r2SCAN gives Zn6Te5S (space group P31m) an energy of formation of -0.61 eV per atom.

LAK gives Al3PAsSb (space group P3m1) (-4.5% biaxial strain in the (0001) plane, other dimensions held) a calculated smallest direct gap of 1.433 eV.

r2SCAN predicts that cesium copper tribromide (space group C2221) ((010) biaxial strain, ε = -1.5%) has a lattice constant a of 7.583 Å, a lattice constant b of 12.92 Å, a lattice constant c of 12.53 Å, a density of 4.720 g/cm³, a mean distance to the nearest neighbour of 2.662 Å and a shortest distance from Cu to its first shell of neighbours of 2.373 Å. In the lab, CsCuBr3 (C2221) shows a = 7.666, b = 12.776, c = 12.653 Å (diffraction, on the paper's own axes).

PBE+D3 predicts that copper(II) selenide (space group P63/mmc) (relaxed from the NiAs structure type) has a density of states within about 0.2 eV of the Fermi level of 0.649 states/eV per atom and a mean Fermi velocity of 5.358 10⁵ m/s.

PBE gives Hf8Ti2FeGe7 (space group P-31m) a largest spin moment on one atom of 1.470 μB.

revPBE+D3(BJ) gives wurtzite gallium nitride a bulk modulus of 181 GPa. Experimentally, it has a bulk modulus of 210 GPa (wurtzite, Brillouin scattering).

PBEsol gives Zr3SnO8 (space group R-3) an energy of formation of -2.98 eV per atom.

LDA predicts that Ta5CrN6 (space group P-31m) has a density of states within about 0.4 eV of the Fermi level of 0.354 states/eV per atom.

PBEsol predicts that InAl3N4 (space group Cm) (uniaxial strain ∥ [001]: +0.5%) has a calculated smallest direct gap of 2.190 eV.

CHGNet 0.3.0 (machine-learned potential) gives BaSrHfTiO6 (space group P4/nmm) ((001) biaxial strain, ε = -0.75%) a volume of 13.5 Å³ per atom.

PET-OMat-S (machine-learned potential) gives AgCrSSe (space group R3m) a lowest optical phonon at the zone centre (negative if imaginary) of 35.54 cm⁻¹.

MS2 gives NiCuAl3 (space group P3m1) a density of states within about 0.2 eV of the Fermi level of 0.198 states/eV per atom.

PBE predicts that PbV2P4O14 (space group P-1) (on the lattice of CdV2P4O14) has a calculated band gap of 0.15 eV.

HSE06 gives PbS (space group P63mc) a calculated band gap of 0.58 eV. Measurements on PbS (phase not stated) find a band gap of 0.41 eV (direct, bulk).

SevenNet-0 (machine-learned potential) predicts that SiGe (space group Imm2) has a volume of 21.9 Å³ per atom.

PET-OMat-S (machine-learned potential) predicts that GeSiCSn (space group P3m1) (uniaxial strain ∥ [11-20]: -2.4%) has an energy relative to the unstrained cell of 4.979 meV/atom and a uniaxial stress, positive in tension of -3.531 GPa.